{"compound": "HfSi5N8", "space_group": "Pm", "method": "GFN1-xTB (tight binding)", "hole eff. mass (directional harmonic avg.) [m₀]": 2.499, "isotropic shear modulus μ (Hill approximation) [GPa]": 54.57, "Hill-averaged Young's modulus [GPa]": 147.3, "ν_VRH": 0.349, "longitudinal acoustic velocity (polycrystalline average) [km s⁻¹]": 7.450}
{"compound": "zinc-blende gallium(III) nitride", "space_group": "F4̄3m, No. 216", "system": "under uniaxial strain of +1.5% in the [001] direction", "measured": "unstrained GaN (P63mc): volume = 11.52 Å³/atom (diffraction)", "method": "MACE-MPA-0 (machine-learned potential)", "mean atomic volume [Å3/atom]": 12}